DFT results

With LDA, we obtain for spinel Y₂CdS₄ (at 0.5 GPa) an atomic volume of 24 A^3/atom.

With PBE, we obtain for VTaSe₄ (Cmmm, #65) (uniaxially strained by +0.75% along [001]) an atomic volume of 23 A^3/atom.

Calculations on Ba₃ZrSn₂O₉ (P4/mmm, #123) with PBEsol yield an atomic volume of 14 A^3/atom.

With PBE+D3(BJ), we obtain for Sb (R-3m) (started as P21/m) an atomic volume of 29 A^3/atom. Experiment gives Sb (Pm-3m) a volume of 31.55 Å³/atom (diffraction).